HfSSe in P3m1, sheared by +4.5% between the [1-100] and [0001] axes by DFT (r2SCAN) → theoretical smallest direct gap 1.828 eV
YScBN3 in Imm2 by PET-OMat-S (machine-learned potential) (remark: without LO-TO splitting) → highest zone-center phonon frequency 676 cm-1
In5GaNAs5 in P3m1 by DFT (r2SCAN) → density 5.562 g/cm³, mean distance to the nearest neighbour 2.500 Å, lattice constant a 4.173 Å, lattice constant c 20.43 Å, mean distance from the N site to its 4 nearest neighbours 2.375 Å
InAlN2 in P3m1, under 4.5 GPa pressure by GW (G₀W₀@PBE) → theoretical smallest direct gap 1.841 eV; vs expt.: Al0.5In0.5N (alloy, wurtzite, P63mc): optical gap = 2.56 eV (film, sputtered on sapphire, degenerate n-type 10^20-10^21 cm-3, Burstein-Moss shifted)
K2PtC2 in P-3m1, sheared by +5.4% between the [11-20] and [1-100] axes by DFT (PBE) (remark: doubtful) → static dielectric constant 13.9
SrRuO3 in I4/mcm by PBE+rVV10L → net magnetic moment 0.35 μB/atom; vs expt.: SrRuO3 (Pnma): saturation moment per atom = 0.32 μB
alpha-cristobalite SiO2 in P4_12_12 by PBE0 → theoretical smallest direct gap 8.175 eV; vs expt.: SiO2 (P42/mnm): optical gap = 8.75 eV (single crystal, 290 K, optical absorption threshold)
NiCl2, two-dimensional (2D) nanosheet by HSEsol → net magnetic moment 0.67 μB/atom
Ta3NbNi8 in P3m1 by DFT (PBEsol) → density of states within about 0.4 eV of the Fermi level 1.261 states/eV per atom
YScAl2N4 in Pmmm by DFT (PBEsol) → volume 10.9 Å³/atom
Cd4S3Se in Pmm2, (001) biaxial strain, ε = +0.8% by WC → theoretical smallest direct gap 0.675 eV
Ba2ScTaO6 in P4/mmm, -3.6% biaxial strain parallel to (001), zero out-of-plane strain by DFT (PBEsol) → theoretical smallest direct gap 1.135 eV; vs expt.: unstrained Ba2ScTaO6 (Fm-3m): band gap = 4.66 eV (powder, diffuse reflectance)
NiAg3 in I4/mmm by DFT (PBE) → density 9.915 g/cm³, mean distance to the nearest neighbour 2.821 Å, lattice constant a 4.024 Å, lattice constant c 7.907 Å, mean distance from the Ag site to its 12 nearest neighbours 2.829 Å
TaMoSeTe3, sheet by WC → density of states within about 0.2 eV of the Fermi level 0.632 states/eV per atom
Ru2PtNiSi8 in R3m by DFT (PBE) → density of states within about 0.4 eV of the Fermi level 0.364 states/eV per atom
Mg4SnSiO8 in F-43m by PBE0+D3(BJ)-ATM → theoretical band gap 5.78 eV
elpasolite Cs2NaBiF6 in Fm-3m by DFT (PBEsol) → lowest optical phonon at the zone centre (negative if imaginary) 46.97 cm⁻¹
SnSi3CGe3 in Cm, under uniaxial strain of +1.5% in the [010] direction by DFT (PBE) → theoretical band gap 0.00 eV
MoO3, sheet, -0.8% biaxial strain in its plane by hybrid DFT (HSE06) → theoretical smallest direct gap 3.966 eV
AlGa2PAs2 in Imm2 by HSE06@PBE → theoretical band gap 1.84 eV
Pb2SSe in R-3m by DFT (PBEsol) → formation energy -0.55 eV/atom
diamond (C), under 1.5 GPa pressure by GW (G₀W₀@PBE) → theoretical band gap 5.61 eV; vs expt.: C (diamond, Fd-3m) at ambient pressure: band gap = 5.5 eV (298 K)
CaTiNP in R3m by PET-OMAD-S (machine-learned potential) → shear modulus (Hill average) 60.66 GPa, Young's modulus (Hill average) 156.7 GPa, elastic constant C11 176.0 GPa, elastic constant C12 84.87 GPa, elastic constant C13 96.94 GPa, elastic constant C33 229.9 GPa
Mg4HfZrO8 in C2/m, lattice fixed to that of Mg4HfTiO8 by DFT (r2SCAN) (remark: doubtful) → hole mass (harmonic mean over directions) 1.819 m_e
VRuSi in F-43m by r2SCAN+rVV10 → formation energy -0.29 eV/atom
RuIr2Co in C2/m, +1.6% biaxial strain in the (001) plane, other dimensions held by DFT (PBE) → mean distance to the nearest neighbour 2.672 Å, shortest distance from Ir to its first shell of neighbours 2.661 Å, longest distance from Ir to its first shell of neighbours 2.732 Å
CrFeAs2 in P-3m1, +1% biaxial strain in the (0001) plane by MACE-MPA-0 (machine-learned potential) (remark: doubtful: it relaxed to a cell whose proportions differ from the given one's by over 8%) → volume 15.2 Å³/atom
fcc La in Fm-3m by WC → mean Fermi velocity 3.823 10⁵ m/s
Cd3Sb2 in Pn-3m by PET-OMat-S (machine-learned potential) → longitudinal speed of sound in a polycrystal 2.683 km/s, transverse speed of sound in a polycrystal 0.640 km/s, elastic Debye temperature 68.34 K
TiNiCu2Al8 in P422 by SevenNet-l3i5 (machine-learned potential) → volume 15.5 Å³/atom
IrPtO4 in Pmmm, -1.5% biaxial strain parallel to (001), zero out-of-plane strain by DFT (PBE) → theoretical band gap 0.00 eV
K2SbNbO6 in Pmm2, -3% biaxial strain parallel to (100), zero out-of-plane strain by DFT (r2SCAN) (remark: doubtful: the result may have an error that comes from the set-up or the analysis) → mean electron effective mass 0.34 m_e